Relaxed structures from a DFT study of Li on La's site in La2O3 (P-3m1)

They can include metastable forms and reference structures, such as a clean host or a free molecule. Learned potentials proposed many of the starting structures, and made any amorphous part.

A periodic cell (La47LiO72, charge -2), relaxed in r2SCAN with forces of up to 0.12 eV/Å left:
120
Lattice="-11.8058 -6.8161 0 0 -13.6322 0 -7.8705 0 12.2532" pbc="T T T"
O -11.814 -13.7 0.019
O -3.86 -13.601 0.028
O -7.941 -6.768 0.028
La -9.874 -14.862 1.521
La -5.888 -14.764 1.501
La -11.809 -11.379 1.504
La -7.867 -11.366 1.481
La -3.826 -11.355 1.524
La -1.925 -8.04 1.522
La -9.899 -7.87 1.52
La -5.918 -7.947 1.498
La -7.974 -4.546 1.526
La -3.938 -4.545 1.497
La -1.914 -1.063 1.523
O -9.834 -12.532 2.146
O -5.872 -12.481 2.141
O -7.902 -9.079 2.142
Li -11.795 -18.25 2.249
O -11.802 -15.988 2.211
O -7.843 -15.902 2.195
O -1.865 -12.449 2.212
O -11.807 -9.117 2.196
O -3.957 -9.077 2.193
O -5.93 -5.668 2.154
O -1.969 -5.714 2.153
O -9.95 -5.627 2.215
O -3.91 -2.26 2.151
O -5.881 -14.757 3.942
O -11.804 -11.39 3.945
O -7.869 -11.365 3.92
O -5.926 -7.946 3.94
O -3.936 -4.548 3.933
O -13.777 -14.777 3.968
O -9.827 -14.779 3.969
O -3.926 -11.355 3.966
O -13.77 -7.954 3.968
O -9.849 -7.956 3.967
O -7.879 -4.549 3.97
O -11.808 -18.181 4.287
La -13.78 -19.32 4.617
La -11.803 -15.902 4.606
La -7.851 -15.905 4.63
La -13.78 -12.505 4.602
La -9.83 -12.508 4.598
La -5.896 -12.488 4.592
La -11.813 -9.11 4.632
La -7.884 -9.095 4.593
La -3.948 -9.079 4.632
La -9.837 -5.689 4.62
La -5.905 -5.676 4.603
La -3.926 -2.279 4.598
O -11.795 -13.613 6.13
O -7.854 -13.618 6.102
O -3.963 -13.642 6.129
O -13.78 -10.242 6.089
O -9.831 -10.244 6.103
O -5.924 -10.227 6.103
O -7.851 -6.846 6.131
O -3.943 -6.81 6.089
O -5.89 -3.409 6.088
O -13.864 -16.98 6.175
O -11.817 -6.929 6.171
O -9.739 -3.364 6.173
La -15.741 -18.166 7.625
La -13.776 -14.786 7.622
La -9.822 -14.778 7.628
La -15.741 -11.367 7.615
La -11.796 -11.4 7.637
La -7.873 -11.367 7.646
La -13.762 -7.953 7.623
La -9.853 -7.967 7.632
La -5.936 -7.948 7.641
La -11.805 -4.546 7.577
La -7.879 -4.535 7.622
La -5.877 -1.109 7.641
O -13.76 -5.671 8.247
O -9.854 -5.68 8.246
O -15.763 -15.888 8.285
O -11.799 -15.924 8.251
O -13.786 -12.5 8.27
O -9.817 -12.498 8.307
O -5.916 -12.478 8.309
O -15.735 -9.105 8.271
O -11.816 -9.125 8.285
O -7.881 -9.114 8.311
O -5.897 -5.673 8.27
O -7.837 -2.263 8.283
O -15.73 -18.198 10.043
O -9.858 -14.771 10.046
O -9.831 -7.938 10.049
O -11.805 -4.548 10.036
O -13.722 -14.757 10.062
O -17.746 -14.749 10.058
O -15.742 -11.365 10.058
O -11.81 -11.41 10.055
O -7.872 -11.362 10.124
O -17.667 -7.935 10.056
O -13.815 -7.922 10.06
O -7.882 -4.595 10.056
La -15.749 -15.902 10.735
La -11.788 -15.918 10.724
La -17.709 -12.501 10.733
La -13.775 -12.497 10.73
La -15.745 -9.098 10.734
La -11.81 -9.105 10.735
La -13.773 -5.665 10.721
La -9.852 -5.692 10.722
La -7.859 -2.268 10.733
La -17.723 -19.298 10.797
La -9.818 -12.495 10.794
La -7.879 -9.109 10.802
O -17.463 -16.9 12.12
O -10.085 -10.096 12.118
O -7.864 -0.284 12.124
O -15.696 -13.622 12.214
O -17.721 -10.275 12.211
O -13.81 -10.198 12.207
O -11.851 -6.793 12.224
O -9.836 -3.457 12.222
O -13.726 -3.396 12.222

A periodic cell (La47LiO72, charge -2), relaxed in r2SCAN:
120
Lattice="-11.8058 -6.8161 0 0 -13.6322 0 -7.8705 0 12.2532" pbc="T T T"
O -11.812 -13.727 0.039
O -3.849 -13.604 0.039
O -7.938 -6.765 0.04
La -9.876 -14.871 1.526
La -5.88 -14.768 1.497
La -11.809 -11.385 1.5
La -7.866 -11.365 1.484
La -3.825 -11.35 1.522
La -1.912 -8.046 1.525
La -9.899 -7.868 1.522
La -5.916 -7.94 1.5
La -7.973 -4.55 1.528
La -3.932 -4.548 1.492
La -1.913 -1.051 1.529
O -9.834 -12.534 2.14
O -5.87 -12.484 2.137
O -7.899 -9.076 2.14
O -11.797 -16.033 2.228
O -7.839 -15.902 2.191
O -1.86 -12.433 2.227
O -11.809 -9.12 2.192
O -3.953 -9.07 2.191
O -5.927 -5.667 2.159
O -1.965 -5.717 2.158
O -9.948 -5.624 2.227
O -3.905 -2.261 2.161
Li -11.805 -18.178 2.292
O -5.875 -14.755 3.937
O -11.798 -11.394 3.938
O -7.868 -11.364 3.92
O -5.928 -7.946 3.939
O -3.933 -4.549 3.937
O -13.767 -14.779 3.973
O -9.822 -14.78 3.969
O -3.935 -11.35 3.966
O -13.766 -7.95 3.975
O -9.848 -7.964 3.966
O -7.875 -4.547 3.974
O -11.804 -18.181 4.337
La -13.787 -19.315 4.622
La -11.795 -15.896 4.625
La -7.841 -15.902 4.628
La -13.775 -12.504 4.599
La -9.826 -12.51 4.595
La -5.898 -12.492 4.592
La -11.812 -9.118 4.629
La -7.877 -9.094 4.595
La -3.949 -9.072 4.628
La -9.83 -5.698 4.621
La -5.901 -5.679 4.599
La -3.925 -2.28 4.601
O -11.784 -13.605 6.127
O -7.846 -13.619 6.111
O -3.97 -13.634 6.128
O -9.83 -10.253 6.107
O -13.775 -10.244 6.089
O -5.925 -10.223 6.112
O -7.853 -6.85 6.126
O -3.942 -6.81 6.087
O -5.889 -3.411 6.088
O -13.886 -16.975 6.183
O -11.805 -6.954 6.185
O -9.715 -3.35 6.182
La -15.742 -18.164 7.64
La -13.779 -14.784 7.631
La -9.816 -14.778 7.634
La -15.739 -11.365 7.616
La -11.789 -11.397 7.644
La -7.868 -11.365 7.646
La -13.758 -7.96 7.629
La -9.851 -7.968 7.635
La -5.938 -7.953 7.641
La -11.803 -4.549 7.564
La -7.874 -4.537 7.63
La -5.878 -1.111 7.644
O -11.8 -15.924 8.24
O -13.757 -5.676 8.241
O -9.85 -5.679 8.243
O -15.766 -15.88 8.295
O -13.784 -12.496 8.273
O -9.811 -12.497 8.314
O -5.916 -12.48 8.319
O -15.737 -9.106 8.271
O -11.815 -9.128 8.296
O -7.879 -9.116 8.315
O -5.89 -5.677 8.271
O -7.831 -2.268 8.296
O -9.856 -14.778 10.047
O -9.831 -7.934 10.048
O -11.802 -4.549 10.012
O -15.725 -18.196 10.051
O -17.746 -14.75 10.063
O -13.719 -14.752 10.067
O -15.741 -11.364 10.058
O -11.804 -11.41 10.066
O -7.867 -11.364 10.127
O -17.67 -7.932 10.067
O -13.816 -7.921 10.065
O -7.878 -4.605 10.066
La -15.744 -15.896 10.743
La -11.788 -15.928 10.727
La -17.701 -12.504 10.736
La -13.774 -12.491 10.737
La -15.748 -9.096 10.736
La -11.81 -9.102 10.743
La -13.762 -5.661 10.726
La -9.86 -5.69 10.729
La -7.857 -2.279 10.743
La -17.713 -19.293 10.803
La -9.812 -12.507 10.797
La -7.886 -9.108 10.797
O -17.448 -16.91 12.133
O -10.079 -10.071 12.131
O -7.886 -0.294 12.134
O -15.695 -13.617 12.207
O -17.712 -10.279 12.211
O -13.813 -10.195 12.207
O -11.858 -6.769 12.211
O -9.854 -3.48 12.211
O -13.699 -3.395 12.212

A periodic cell (La23LiO36, charge -2), relaxed in r2SCAN with forces of up to 0.17 eV/Å left:
60
Lattice="7.8705 0 -6.1266 -3.9353 6.8161 -6.1266 3.9353 6.8161 6.1266" pbc="T T T"
O 1.966 5.681 -8.361
O 5.949 5.69 -8.307
La 1.946 7.913 -7.667
La 5.962 7.941 -7.714
La 3.971 4.51 -7.645
O 3.947 9.081 -7.544
O 5.72 3.426 -6.225
O -0.027 6.773 -6.178
O 3.912 6.534 -6.083
O 6.149 10.342 -6.068
La 3.958 9.117 -4.804
La 5.873 5.617 -4.668
La 1.983 5.679 -4.674
La -0.06 9.149 -4.656
La 7.884 9.107 -4.675
La 6.006 12.548 -4.657
La 3.999 2.23 -4.612
La -1.949 5.756 -4.626
Li 7.405 2.535 -4.432
O 1.975 8.008 -4.129
O 5.882 7.954 -4.106
O 3.978 11.373 -4.099
O -0.004 4.533 -3.968
O 7.942 11.377 -3.953
O 6.022 1.223 -3.919
O 7.802 4.378 -3.937
O 3.91 4.484 -3.945
O -1.946 7.967 -3.939
O 1.942 5.752 -2.267
O 7.862 9.048 -2.264
O 3.944 9.109 -2.324
O 3.937 2.22 -2.161
O -0.004 2.27 -2.168
O 5.904 5.733 -2.244
O 9.756 5.677 -2.205
O 0.039 9.084 -2.223
O 2.019 12.502 -2.247
La 2.02 7.986 -1.593
La 5.881 7.984 -1.591
La 3.948 11.346 -1.586
La 1.93 1.124 -1.485
La 0.045 4.528 -1.5
La 3.905 4.555 -1.523
La 7.815 4.583 -1.545
La 9.841 7.965 -1.507
La -0.004 11.399 -1.532
O 2.117 3.617 -0.175
O 0.012 13.413 -0.198
O 3.977 6.928 -0.115
O 2.044 10.161 -0.073
O 5.85 10.203 -0.095
O 5.726 3.621 0.017
O 0.021 6.749 -0.016
O 7.896 6.889 -0.015
La 1.85 5.609 1.505
La 5.894 5.693 1.463
La 3.928 9.08 1.476
O 1.984 7.919 2.148
O 3.885 4.604 2.161
O 5.901 7.975 2.179

A periodic cell (La23LiO36, charge +1, net moment 1 μB), relaxed in HSE06 with forces of up to 0.14 eV/Å left:
60
Lattice="7.8705 0 -6.1266 -3.9353 6.8161 -6.1266 3.9353 6.8161 6.1266" pbc="T T T"
O 1.853 5.832 -8.457
O 5.92 5.636 -8.268
O 3.856 8.984 -8.238
La 3.857 4.607 -7.696
La 5.824 7.874 -7.632
La 1.976 7.945 -7.377
O 5.49 3.461 -6.257
O 3.824 6.745 -6.167
O 1.995 3.496 -6.074
O 7.86 6.73 -6.061
O -0.016 6.825 -6.096
O 7.845 0.115 -5.967
O 5.771 10.289 -6.004
O 7.2 0.934 -5.165
La 3.828 2.392 -4.743
La 7.785 9.079 -4.654
La 5.73 12.361 -4.673
La 5.956 5.572 -4.604
La 3.87 9.09 -4.56
La -1.891 5.685 -4.51
La 1.973 5.667 -4.506
La -0.098 9.087 -4.55
O 7.84 11.411 -4.078
Li 8.274 2.362 -4.006
O 7.951 4.41 -3.994
O 5.823 7.895 -4.012
O 0.006 4.522 -3.854
O 3.933 4.591 -3.884
O -1.97 7.938 -3.873
O 1.911 7.959 -3.916
O 3.805 11.356 -3.91
O 4.138 2.16 -2.385
O 7.73 9.115 -2.277
O 6.01 5.692 -2.164
O -0.045 2.234 -2.09
O 1.946 5.677 -2.09
O 9.836 5.723 -2.066
O 3.917 9.105 -2.148
O 1.873 12.582 -2.067
O -0.054 9.085 -2.038
La 7.864 4.418 -1.598
La 5.825 7.934 -1.571
La 2.086 1.282 -1.549
La 3.99 4.5 -1.499
La 1.948 7.933 -1.473
La 9.677 8.077 -1.542
La -0.014 11.304 -1.509
La 3.861 11.411 -1.489
La 0.022 4.492 -1.407
O 2.33 3.352 -0.204
O 5.874 3.388 -0.011
O 3.993 6.815 0.023
O 2.022 10.257 -0.018
O 8.019 6.996 0.203
La 1.924 5.675 1.574
La 5.819 5.748 1.569
La 3.879 9.102 1.552
O 1.896 7.973 2.156
O 5.856 8.02 2.173
O 3.913 4.543 2.256

A periodic cell (La23LiO36), relaxed in HSE06 with forces of up to 0.28 eV/Å left:
60
Lattice="7.8705 0 -6.1266 -3.9353 6.8161 -6.1266 3.9353 6.8161 6.1266" pbc="T T T"
O 1.881 5.83 -8.443
O 5.897 5.682 -8.274
O 3.831 8.968 -8.257
La 3.874 4.574 -7.675
La 5.833 7.923 -7.644
La 1.956 7.945 -7.375
O 5.495 3.551 -6.199
O 1.992 3.497 -6.057
O -0.02 6.847 -6.092
O 3.824 6.772 -6.13
O 7.866 6.758 -6.064
O 5.798 10.266 -6.053
O 7.062 0.821 -5.31
La 3.815 2.388 -4.726
La 5.821 12.382 -4.689
La 5.926 5.574 -4.619
La 7.825 9.044 -4.593
La 3.9 9.102 -4.565
La -1.982 5.739 -4.54
La 1.948 5.685 -4.51
La -0.084 9.116 -4.544
Li 8.159 2.216 -4.096
O 7.921 4.419 -4.022
O 5.843 7.907 -3.986
O 7.844 11.343 -4.003
O -0.039 4.569 -3.883
O 3.898 4.589 -3.875
O -1.971 7.971 -3.892
O 1.931 7.978 -3.915
O 3.846 11.36 -3.922
O 4.113 2.158 -2.374
O 5.987 5.674 -2.181
O 3.935 9.117 -2.15
O 7.796 9.059 -2.199
O -0.035 2.308 -2.102
O 1.927 5.706 -2.098
O 9.788 5.69 -2.103
O -0.045 9.104 -2.067
O 1.928 12.574 -2.114
La 7.85 4.406 -1.624
La 5.853 7.916 -1.554
La 2.028 1.263 -1.509
La 3.966 4.51 -1.493
La 1.957 7.969 -1.473
La -0.007 11.353 -1.509
La 3.886 11.421 -1.504
La -0.007 4.547 -1.433
La 9.798 8.018 -1.425
O 2.326 3.371 -0.197
O 5.871 3.388 -0.021
O 4.004 6.823 -0.015
O 2.007 10.246 -0.024
O -0.02 13.543 -0.04
O 7.908 6.968 0.213
La 1.921 5.668 1.575
La 5.87 5.764 1.551
La 3.87 9.13 1.559
O 3.923 4.574 2.24
O 1.943 7.954 2.167
O 5.832 8.039 2.198

A periodic cell (La23LiO36, charge -1, net moment 1 μB), relaxed in HSE06:
60
Lattice="7.8705 0 -6.1266 -3.9353 6.8161 -6.1266 3.9353 6.8161 6.1266" pbc="T T T"
O 1.898 5.815 -8.382
O 5.907 5.742 -8.319
O 3.833 9.03 -8.161
La 5.838 7.976 -7.661
La 3.908 4.565 -7.649
La 1.989 7.937 -7.387
O 5.647 3.688 -6.309
O 7.824 13.444 -6.19
O 1.963 3.479 -6.14
O 3.867 6.769 -6.112
O -0.05 6.861 -6.095
O 5.873 10.263 -6.089
O 6.265 1.13 -4.827
La 4.014 2.274 -4.689
La 5.939 5.6 -4.626
La -1.993 5.769 -4.564
La -0.101 9.114 -4.563
La 3.934 9.092 -4.572
La 7.886 9.052 -4.576
La 5.881 12.428 -4.646
La 1.965 5.646 -4.548
Li 7.944 2.201 -4.026
O 7.908 4.471 -3.978
O 5.895 7.94 -3.984
O 1.946 7.957 -3.97
O 7.866 11.336 -3.958
O 3.918 4.499 -3.938
O -0.031 4.551 -3.918
O -2.044 8.01 -3.922
O 3.882 11.347 -3.927
O 4.141 2.151 -2.339
O 1.957 5.688 -2.153
O 5.928 5.674 -2.217
O 3.934 9.094 -2.171
O 0.003 2.284 -2.109
O 9.803 5.709 -2.117
O 7.866 9.046 -2.148
O -0.024 9.079 -2.116
O 1.955 12.549 -2.14
La 7.844 4.502 -1.574
La 2.042 1.229 -1.518
La 3.966 4.494 -1.523
La -0.04 4.55 -1.458
La 1.967 7.947 -1.506
La 5.899 7.914 -1.525
La -0.006 11.352 -1.507
La 3.909 11.384 -1.51
La 9.874 7.991 -1.365
O 2.336 3.373 -0.219
O 5.838 3.428 0.003
O 0.037 6.767 0.044
O 3.996 6.841 0.001
O 7.711 6.791 0.046
O 1.996 10.204 -0.04
La 5.884 5.73 1.521
La 3.923 9.103 1.543
La 1.928 5.667 1.569
O 3.913 4.564 2.233
O 1.988 7.951 2.179
O 5.925 8.036 2.18

A periodic cell (La23LiO36, charge -2), relaxed in HSE06:
60
Lattice="7.8705 0 -6.1266 -3.9353 6.8161 -6.1266 3.9353 6.8161 6.1266" pbc="T T T"
O 1.931 5.686 -8.322
O 5.937 5.717 -8.3
O 3.937 9.088 -7.945
La 1.964 7.932 -7.658
La 5.924 7.957 -7.659
La 3.954 4.534 -7.635
O 5.659 3.511 -6.293
O 3.886 6.676 -6.098
O -0.087 6.82 -6.101
O 6.05 10.249 -6.099
La 3.937 9.087 -4.705
La 4.031 2.23 -4.586
La 5.916 5.587 -4.618
La 1.966 5.676 -4.626
La -1.977 5.781 -4.587
La -0.085 9.122 -4.618
La 7.877 9.087 -4.626
La 5.978 12.553 -4.617
O -0.019 4.538 -3.95
O 5.889 7.925 -4.048
O 1.954 7.977 -4.048
O 3.966 11.36 -4.049
O 6.014 1.178 -3.92
Li 7.868 2.274 -3.868
O 7.854 4.427 -3.919
O 3.918 4.507 -3.941
O -2.055 8.023 -3.92
O 7.913 11.362 -3.94
O 3.936 9.088 -2.288
O 3.952 2.225 -2.172
O 1.948 5.721 -2.228
O 5.928 5.71 -2.194
O 9.79 5.689 -2.172
O 0.016 9.052 -2.194
O 7.848 9.05 -2.228
O 2.014 12.495 -2.228
O 0.001 2.272 -2.144
La 1.993 7.962 -1.562
La 5.884 7.968 -1.562
La 3.933 11.334 -1.563
La 1.948 1.131 -1.484
La 0.016 4.528 -1.484
La 3.92 4.535 -1.509
La 7.857 4.557 -1.531
La 9.845 7.972 -1.486
La 0.001 11.379 -1.509
O 2.181 3.569 -0.166
O 0.034 13.366 -0.165
O 3.977 6.895 -0.073
O 2.017 10.15 -0.07
O 5.817 10.22 -0.072
O 5.809 3.521 0.026
O 0.042 6.733 0.025
O 7.922 6.893 0.026
La 1.885 5.617 1.54
La 5.901 5.685 1.501
La 3.936 9.088 1.51
O 3.914 4.578 2.186
O 1.983 7.935 2.175
O 5.91 7.972 2.175

A periodic cell (La23LiO36, charge -1, net moment 1 μB), relaxed in HSE06:
60
Lattice="7.8705 0 -6.1266 -3.9353 6.8161 -6.1266 3.9353 6.8161 6.1266" pbc="T T T"
O 1.891 5.678 -8.324
O 5.955 5.69 -8.297
O 3.949 9.109 -7.987
La 2.008 7.931 -7.678
La 5.882 7.927 -7.655
La 3.932 4.55 -7.646
O 5.65 3.493 -6.323
O 3.877 6.715 -6.16
O -0.08 6.827 -6.1
O 6.017 10.276 -6.105
La 3.895 9.084 -4.68
La 4.071 2.241 -4.622
La 5.952 5.597 -4.618
La 1.983 5.662 -4.627
La -0.097 9.084 -4.645
La 7.855 9.098 -4.641
La 5.883 12.507 -4.579
La -1.917 5.725 -4.548
O 5.869 7.932 -4.058
O 6.072 1.145 -3.984
O 3.946 4.523 -3.967
O 1.939 7.957 -4.018
O 3.902 11.357 -3.99
O 7.896 11.393 -3.971
Li 7.894 2.292 -3.871
O 7.896 4.445 -3.923
O 0.007 4.515 -3.94
O -2.084 7.977 -3.949
O 3.911 9.076 -2.255
O 7.818 9.072 -2.25
O 4.014 2.236 -2.222
O 1.961 5.698 -2.219
O 5.953 5.718 -2.204
O -0.016 9.048 -2.183
O 1.926 12.526 -2.153
O 0.014 2.253 -2.147
O 9.862 5.721 -2.126
La 5.87 7.972 -1.563
La 2.036 1.203 -1.531
La 0.036 4.507 -1.461
La 3.955 4.539 -1.524
La 7.885 4.573 -1.523
La 1.976 7.929 -1.549
La 9.794 8.036 -1.52
La -0.01 11.269 -1.535
La 3.892 11.333 -1.526
O 2.23 3.515 -0.195
O 1.974 10.171 -0.074
O 5.81 10.227 -0.071
O 0.022 13.51 -0.103
O 5.824 3.507 0.036
O 0.055 6.727 0.026
O 3.974 6.854 -0.026
O 7.914 6.881 0.024
La 1.915 5.636 1.55
La 5.864 5.686 1.517
La 3.957 9.071 1.514
O 3.908 4.528 2.212
O 1.966 7.957 2.171
O 5.944 7.979 2.168

A periodic cell (La23LiO36, charge +2, net moment 2 μB), relaxed in HSE06 with forces of up to 0.29 eV/Å left:
60
Lattice="7.8705 0 -6.1266 -3.9353 6.8161 -6.1266 3.9353 6.8161 6.1266" pbc="T T T"
O 1.839 5.835 -8.476
O 5.875 5.69 -8.319
O 3.823 8.989 -8.245
La 3.847 4.616 -7.719
La 5.81 7.913 -7.661
La 1.949 7.931 -7.378
O 5.517 3.51 -6.275
O 3.808 6.755 -6.165
O 7.853 6.716 -6.074
O -0.013 6.833 -6.097
O 5.781 10.257 -6.06
O 7.83 0.115 -5.999
O 2.004 3.488 -6.046
O 7.196 0.935 -5.179
La 3.825 2.391 -4.742
La 7.796 9.093 -4.653
La 5.729 12.361 -4.693
La 5.974 5.585 -4.632
La -1.912 5.725 -4.553
La 3.897 9.054 -4.56
La 1.975 5.635 -4.504
La -0.003 9.046 -4.487
O 7.828 11.422 -4.108
Li 8.235 2.385 -3.996
O 7.962 4.409 -3.989
O 5.845 7.891 -3.996
O -0.032 4.545 -3.875
O 3.967 4.595 -3.876
O 1.949 7.909 -3.866
O -1.975 8.021 -3.944
O 3.805 11.333 -3.935
O 4.063 2.198 -2.332
O 7.744 9.129 -2.274
O 5.995 5.669 -2.151
O -0.019 2.247 -2.1
O 9.842 5.731 -2.065
O 3.934 9.091 -2.137
O 1.874 12.568 -2.092
O 1.967 5.582 -2.047
O -0.023 9.055 -2.047
La 2.052 1.201 -1.612
La 7.889 4.415 -1.597
La 5.855 7.942 -1.559
La 4.069 4.527 -1.53
La 9.693 8.09 -1.541
La -0.013 11.282 -1.513
La 3.861 11.391 -1.501
La -0.077 4.527 -1.444
La 1.971 7.89 -1.438
O 2.133 3.472 -0.106
O 5.812 3.371 0.008
O 3.985 6.783 -0.004
O 2.025 10.25 -0.032
O 8.028 7.022 0.188
La 5.809 5.715 1.538
La 3.881 9.118 1.547
La 1.932 5.699 1.598
O 3.907 4.516 2.246
O 1.905 7.988 2.155
O 5.858 7.993 2.159

A periodic cell (La23LiO36, charge +1, net moment 1 μB), relaxed in DD-RSH-CAM:
60
Lattice="7.8705 0 -6.1266 -3.9353 6.8161 -6.1266 3.9353 6.8161 6.1266" pbc="T T T"
O 3.921 6.918 -12.095
O 1.851 5.826 -8.464
O 5.916 5.64 -8.267
O 3.857 8.981 -8.237
La 3.855 4.6 -7.704
La 5.827 7.874 -7.639
La 1.969 7.939 -7.389
O 5.475 3.468 -6.25
O 3.808 6.745 -6.173
O 1.993 3.496 -6.068
O 7.865 6.723 -6.057
O -0.018 6.835 -6.096
O 1.937 10.186 -6.147
O 5.771 10.289 -6.001
O 7.228 0.906 -5.169
La 3.815 2.401 -4.746
La 5.731 12.352 -4.675
La 5.956 5.574 -4.6
La 3.866 9.09 -4.562
La 7.78 9.081 -4.64
La -1.897 5.686 -4.502
La 1.972 5.67 -4.507
La -0.099 9.085 -4.54
O 7.843 11.405 -4.072
Li 8.279 2.356 -3.989
O 7.956 4.413 -3.986
O 5.819 7.895 -4.012
O 0.003 4.526 -3.857
O 3.933 4.602 -3.877
O -1.969 7.939 -3.868
O 1.912 7.958 -3.913
O 3.802 11.356 -3.914
O 4.128 2.167 -2.39
O 7.729 9.104 -2.273
O 6.018 5.69 -2.164
O 3.914 9.109 -2.155
O -0.041 2.243 -2.091
O 1.947 5.679 -2.094
O 9.834 5.724 -2.065
O 1.874 12.576 -2.076
O -0.055 9.089 -2.031
La 2.084 1.276 -1.557
La 7.869 4.411 -1.6
La 5.817 7.933 -1.582
La 3.993 4.506 -1.498
La 1.945 7.937 -1.481
La 9.682 8.082 -1.541
La -0.015 11.309 -1.515
La 3.86 11.418 -1.492
La 0.018 4.503 -1.424
O 2.348 3.344 -0.209
O 3.994 6.82 0.016
O 2.028 10.258 -0.019
O 8.051 7.016 0.216
La 1.929 5.681 1.586
La 5.81 5.748 1.573
La 3.875 9.101 1.562
O 1.893 7.975 2.16
O 5.849 8.017 2.173
O 3.913 4.542 2.257

A periodic cell (La23LiO36), relaxed in DD-RSH-CAM with forces of up to 0.23 eV/Å left:
60
Lattice="7.8705 0 -6.1266 -3.9353 6.8161 -6.1266 3.9353 6.8161 6.1266" pbc="T T T"
O 1.868 5.826 -8.451
O 5.892 5.686 -8.27
O 3.832 8.965 -8.264
La 3.871 4.581 -7.678
La 5.83 7.925 -7.651
La 1.958 7.939 -7.383
O 5.483 3.553 -6.189
O 1.94 10.189 -6.15
O 1.991 3.505 -6.051
O 3.812 6.773 -6.128
O 7.864 6.757 -6.064
O -0.016 6.854 -6.102
O 5.795 10.272 -6.044
O 7.074 0.792 -5.325
La 3.801 2.395 -4.727
La 5.821 12.374 -4.691
La 5.931 5.569 -4.607
La 7.828 9.046 -4.586
La 3.901 9.094 -4.564
La -1.972 5.738 -4.531
La 1.948 5.695 -4.505
La -0.09 9.115 -4.537
Li 8.161 2.199 -4.089
O 7.921 4.425 -4.014
O 5.848 7.906 -3.987
O 7.851 11.344 -4.002
O -0.035 4.57 -3.876
O 3.898 4.6 -3.865
O -1.972 7.964 -3.89
O 1.928 7.986 -3.908
O 3.838 11.359 -3.933
O 4.109 2.158 -2.379
O 5.996 5.673 -2.178
O 3.94 9.118 -2.155
O 7.795 9.062 -2.2
O -0.04 2.313 -2.098
O 1.925 5.702 -2.096
O 9.79 5.696 -2.104
O -0.045 9.103 -2.061
O 1.928 12.576 -2.119
La 7.854 4.401 -1.635
La 5.853 7.911 -1.562
La 2.028 1.269 -1.517
La 3.973 4.511 -1.491
La 1.961 7.97 -1.477
La -0.006 11.356 -1.519
La 3.878 11.421 -1.519
La -0.012 4.557 -1.442
La 9.795 8.021 -1.428
O 2.345 3.358 -0.199
O 4.012 6.829 -0.019
O 2.012 10.242 -0.03
O -0.015 13.527 -0.042
O 7.92 6.979 0.226
La 1.917 5.669 1.578
La 5.859 5.772 1.56
La 3.865 9.138 1.566
O 3.922 4.577 2.24
O 1.943 7.953 2.167
O 5.824 8.039 2.202

A periodic cell (La23LiO36, charge -1, net moment 1 μB), relaxed in DD-RSH-CAM:
60
Lattice="7.8705 0 -6.1266 -3.9353 6.8161 -6.1266 3.9353 6.8161 6.1266" pbc="T T T"
O 1.894 5.821 -8.394
O 5.922 5.731 -8.312
O 3.824 9.033 -8.179
La 3.902 4.573 -7.658
La 5.817 7.973 -7.674
La 1.984 7.944 -7.388
O 5.639 3.692 -6.302
O 1.92 3.538 -6.171
O 3.855 6.765 -6.134
O -0.044 6.873 -6.084
O 5.886 10.247 -6.131
O 6.125 1.105 -4.849
La 4.055 2.257 -4.671
La 5.948 5.604 -4.624
La -0.114 9.097 -4.578
La 3.931 9.094 -4.565
La 7.886 9.065 -4.572
La 5.858 12.459 -4.63
La 1.988 5.638 -4.544
La -1.941 5.752 -4.548
Li 7.869 2.139 -4.014
O 5.898 7.947 -3.997
O 1.955 7.957 -3.976
O 7.866 11.369 -3.989
O -0.015 4.546 -3.906
O 3.928 4.509 -3.935
O 7.917 4.518 -3.949
O -2.056 7.98 -3.92
O 3.891 11.353 -3.926
O 4.141 2.164 -2.331
O 5.919 5.676 -2.23
O 3.928 9.092 -2.183
O 7.866 9.065 -2.151
O -0.003 2.291 -2.098
O 1.963 5.68 -2.147
O 9.832 5.741 -2.057
O -0.031 9.051 -2.129
O 1.933 12.535 -2.105
La 7.843 4.519 -1.568
La 2.063 1.241 -1.531
La 3.967 4.488 -1.525
La -0.029 4.563 -1.454
La 1.972 7.941 -1.507
La 5.903 7.902 -1.524
La -0.013 11.287 -1.525
La 3.916 11.371 -1.51
La 9.865 8.041 -1.349
O 2.36 3.341 -0.21
O 0.147 13.49 -0.137
O 5.849 3.432 0.001
O 4.003 6.849 0.013
O 7.622 6.77 0.018
O 1.985 10.168 -0.042
O 0.068 6.743 0.053
La 5.875 5.729 1.533
La 1.93 5.696 1.604
La 3.93 9.097 1.554
O 3.9 4.544 2.246
O 1.986 7.965 2.189
O 5.918 8.028 2.19

A periodic cell (La23LiO36, charge -2), relaxed in DD-RSH-CAM:
60
Lattice="7.8705 0 -6.1266 -3.9353 6.8161 -6.1266 3.9353 6.8161 6.1266" pbc="T T T"
O 1.93 5.686 -8.324
O 5.936 5.718 -8.302
O 3.937 9.087 -7.941
La 1.964 7.932 -7.661
La 5.925 7.957 -7.662
La 3.954 4.534 -7.638
O 5.652 3.515 -6.295
O 3.884 6.674 -6.098
O -0.089 6.821 -6.101
O 6.053 10.248 -6.098
La 3.937 9.087 -4.701
La 4.031 2.23 -4.583
La 5.914 5.587 -4.614
La 1.967 5.675 -4.623
La -1.977 5.782 -4.584
La -0.084 9.124 -4.614
La 7.877 9.088 -4.623
La 5.978 12.552 -4.614
O 5.889 7.926 -4.046
O 1.955 7.977 -4.046
O 3.966 11.359 -4.047
O 6.01 1.176 -3.913
Li 7.868 2.274 -3.857
O 7.853 4.432 -3.913
O -0.019 4.538 -3.949
O 3.917 4.506 -3.938
O -2.05 8.021 -3.914
O 7.913 11.361 -3.938
O 3.936 9.089 -2.291
O 3.953 2.225 -2.174
O 1.948 5.721 -2.232
O 5.929 5.711 -2.196
O 9.79 5.688 -2.174
O 7.847 9.05 -2.232
O 0.016 9.052 -2.196
O 2.014 12.494 -2.232
O 0.001 2.271 -2.147
La 1.993 7.962 -1.567
La 5.883 7.968 -1.567
La 3.934 11.334 -1.568
La 1.949 1.131 -1.49
La 0.016 4.529 -1.49
La 3.92 4.535 -1.512
La 7.857 4.557 -1.534
La 9.844 7.972 -1.491
La 0.001 11.379 -1.512
O 2.188 3.573 -0.168
O 0.035 13.358 -0.167
O 3.979 6.897 -0.074
O 2.019 10.148 -0.072
O 5.813 10.22 -0.074
O 5.809 3.524 0.027
O 0.042 6.73 0.025
O 7.924 6.895 0.026
La 1.885 5.617 1.544
La 5.902 5.684 1.504
La 3.936 9.088 1.513
O 3.914 4.578 2.189
O 1.983 7.935 2.177
O 5.91 7.972 2.177
